Simulation summary

We ran DFT-HSE06 on a film with its surfaces parallel to the (010) planes of strontium tungstate (around 12 Å in thickness, indices relative to the ordered structure's axes, outermost O exchanged for S) and found that its calculated smallest direct gap is 2.903 eV.

We ran DFT (LDA) on cubic zirconium disulfide (Fd-3m) and found that its calculated smallest direct gap is 0.321 eV.

When a (1 0 0) slab of tetragonal KNa2VO4 (I-42m) (5.7 Å thin film) is calculated with vdW-DF-cx, the calculated smallest direct gap is 3.576 eV.

When the (100) surface of K3VO4 (I-42m) (8.3 Å film) is calculated with BLYP, the calculated smallest direct gap is 2.647 eV.

When a (1 1 0) slab of tetragonal BaCuAs (I41md) (6.2 Å thin film) is calculated with DFT-HSE06, the calculated smallest direct gap is 1.271 eV.

We ran HSE12s on the (100) surface of CsSrCl3 (P4/mbm) (3.9 Å film) and found that its calculated smallest direct gap is 5.481 eV.

When a (11-20) slab of trigonal Sr2CN2F2 (P-3m1) (8.0 Å thin film) is calculated with HISS, the calculated smallest direct gap is 4.274 eV.

When Na4GaI5 (C2/m) is calculated with HISS, the calculated smallest direct gap is 4.279 eV.

When the (001) surface of Al2GeO5 (Cmcm) (14.2 Å film) is calculated with sX-LDA, the calculated smallest direct gap is 5.224 eV.

We ran HSEsol on a (1 0 0) slab of tetragonal In2AlNAs2 (I-4m2) (7.9 Å thin film) and found that its calculated smallest direct gap is 0.515 eV.

When monoclinic PtSe2Br2 (C2/m) is calculated with evGW0@r²SCAN, the calculated smallest direct gap is 1.875 eV.

Experiment gives bulk Zr0.5Ti0.5O2 (alloy, Pbcn) a band gap of 3.65 eV (diffuse reflectance at room temperature). When a (1 1 0) slab of tetragonal ordered Zr0.5Ti0.5O2 (I41md) (4.7 Å thin film) is calculated with r²SCAN+rVV10, the calculated smallest direct gap is 4.258 eV.